Ag3AsO4 (P-43n): calculated and measured properties

### Volume
| source | value | notes |
|---|---|---|
| experiment | 14.31 Å³/atom | diffraction |
| mBEEF | 15.19 Å³/atom | calculated |
| HSE | 14.82 Å³/atom | calculated |
| GGA-PBEsol | 14.14 Å³/atom | calculated |
| HISS | 14.59 Å³/atom | calculated |
| PET-OMAD-S (machine-learned potential) | 14.23 Å³/atom | calculated |
| LAK | 15.3 Å³/atom | calculated |
| SevenNet-l3i5 (machine-learned potential) | 15.23 Å³/atom | calculated |
| LDA | 13.61 Å³/atom | calculated |
| vdW-DF3-opt1 | 14.35 Å³/atom | calculated |
| r²SCAN | 14.47 Å³/atom | calculated |
| MACE-MPA-0 (machine-learned potential) | 15.3 Å³/atom | calculated |
| TPSS | 14.69 Å³/atom | calculated |
| PET-MAD-S 1.6 (machine-learned potential) | 14.52 Å³/atom | calculated |
| GGA-PBE | 15.13 Å³/atom | calculated |

### Band gap
| source | value | notes |
|---|---|---|
| experiment | 1.55 eV | optical gap, from a Tauc plot for direct transitions, at an unstated temperature, by diffuse reflectance, on a powder |
| experiment | 1.6 eV | powder |
| mBEEF | 0.24 eV | calculated |
| PW91 | 0.00 eV | calculated |
| GGA-PBE | 0.00 eV | calculated |
| SCAN | 0.00 eV | calculated |
| r²SCAN | 0.07 eV | calculated |
| PBEsol+D3(BJ) | 0.00 eV | calculated |
| vdW-DF3-opt1 | 0.00 eV | calculated |
| HSE | 1.25 eV | calculated |
| WC | 0.00 eV | calculated |
| LAK | 0.27 eV | calculated |
| GGA-PBEsol | 0.00 eV | calculated |
| TASK | 0.69 eV | calculated |
| LDA | 0.00 eV | calculated |
| SG4 | 0.00 eV | calculated |

### Density
| source | value | notes |
|---|---|---|
| experiment | 6.657 g/cm³ | 298 K |
| experiment | 6.66 g/cm³ | 298 K |
| HSE | 6.47 g/cm³ | calculated |
| r²SCAN | 6.638 g/cm³ | calculated |
| GGA-PBE | 6.316 g/cm³ | calculated |
| GGA-PBEsol | 6.786 g/cm³ | calculated |

### Lattice constant a
| source | value | notes |
|---|---|---|
| experiment | 6.132 Å | H2_1, 90 K, diffraction |
| r²SCAN | 6.144 Å | calculated |
| GGA-PBE | 6.231 Å | calculated |
| GGA-PBEsol | 6.091 Å | calculated |

### Formation energy
| source | value | notes |
|---|---|---|
| experiment | -634.3 kJ/mol, or -0.8218 eV/atom | formation enthalpy, 298 K |
| experiment | -634 kJ/mol, or -0.8214 eV/atom | formation enthalpy, powder, 298 K, tabulated standard enthalpy |
| experiment | -634 kJ/mol, or -0.821 eV/atom | formation enthalpy, cubic, 298 K |
| GGA-PBEsol | -0.596 eV/atom | calculated |
| GGA-PBE | -0.625 eV/atom | calculated |
| mBEEF | -0.817 eV/atom | calculated |
| r²SCAN | -0.748 eV/atom | calculated |
| MACE-MPA-0 (machine-learned potential) | -0.755 eV/atom | calculated |
| SevenNet-l3i5 (machine-learned potential) | -0.624 eV/atom | calculated |
| TPSS | -0.565 eV/atom | calculated |
| HSE | -0.675 eV/atom | calculated |
| SevenNet-0 (machine-learned potential) | -0.657 eV/atom | calculated |
| LDA | -0.789 eV/atom | calculated |